Calculated properties

r²SCAN run on CuScTiSe2S2(210) surface (P4_122) finished: surface formation energy = 0.63 J/m2
derived from HSE06, and from the study of doping limits (r²SCAN+rVV10, against HSE06's band edges) run on Li2BaTiSe4 (I-42m) finished: separation of the n-type and p-type Fermi-level pinning energies = 1.41 eV
r²SCAN run on K4Cu3NiS5 (Pm) finished: modulus of rigidity (G) = 7 GPa, elastic modulus (E) = 18 GPa
HSEsol run on Ba24In15SbP32 (P1) finished: theoretical energy band gap = 1.44 eV
r²SCAN run on O1-CoO2 finished: V/N = 10.2 Å³/atom [observed: CoO2 (Cm): volume 10.12 Å³/atom (diffraction)]
r²SCAN run on Pd3Pt3Sn2 (P6_3/mmc) finished: mass per unit volume = 14.65 g cm⁻³, energy relative to the most stable decomposition products = 34 meV atom⁻¹, cohesive energy per atom = 4.89 eV per atom, density of states at the Fermi energy = 0.33 per eV per atom
r²SCAN, with faces that a learned potential relaxed and DFT didn't run on Na2CaTaAs3 (Pnma) finished: nanoparticle formation energy ΔEf at a size of 5 nm, using slab models relaxed only with a machine-learned interatomic potential = -0.626 eV per atom
r²SCAN run on Na2Zr6Ta3C6O6 (C2/m) finished: mass per unit volume = 7.39 g cm⁻³, cohesive energy per atom = 7.27 eV per atom, density of states at the Fermi energy = 0.152 per eV per atom